DFT results

Within r2SCAN+D3(BJ), Sn3S5Se (P3m1, no. 156) is found to have a mean electron effective mass of 0.38 m_e.
SiO2 (I4_1/amd, no. 141) was studied in SCAN, where its volume equals 8.5 Å³/atom. As measured, SiO2 (P3121) has a volume of 12.58 Å³/atom (diffraction).
Rb2NaBiCl6 (P4/mmm) (-1% biaxial strain in the (001) plane) was studied in DFT-PBE, where its energy relative to the unstrained cell equals 1.463 meV/atom and its mean in-plane stress, positive in tension equals -0.601 GPa.
Sn5STe4 (I4/mmm, no. 139) was studied in PET-OMAD-S (machine-learned potential), where its shear modulus (Hill average) equals 21.33 GPa, its Young's modulus (Hill average) equals 55.13 GPa, its elastic constant C11 equals 73.48 GPa, its elastic constant C12 equals 53.20 GPa, its elastic constant C13 equals 5.28 GPa and its elastic constant C33 equals 124.0 GPa.
Within PBE+D3(BJ), LiC (Immm) is found to have a volume of 11.3 Å³/atom. When it is measured, the volume is 11.99 Å³/atom (diffraction).
InScO3 (R3c, no. 161) was studied in MACE-MPA-0 (machine-learned potential), where its elastic constant C44 equals 70.86 GPa.
rock-salt ZrN was studied in DFT-PBE, where its volume equals 12.0 Å³/atom. When it is measured, the volume is 11.99 Å³/atom (diffraction).
14H-SiC (P3m1) (+1.5% biaxial strain in the (10-10) plane) was studied in DFT-PBE, where its volume equals 10.8 Å³/atom. In the lab, unstrained SiC (P3m1) shows a volume of 10.35 Å³/atom (diffraction).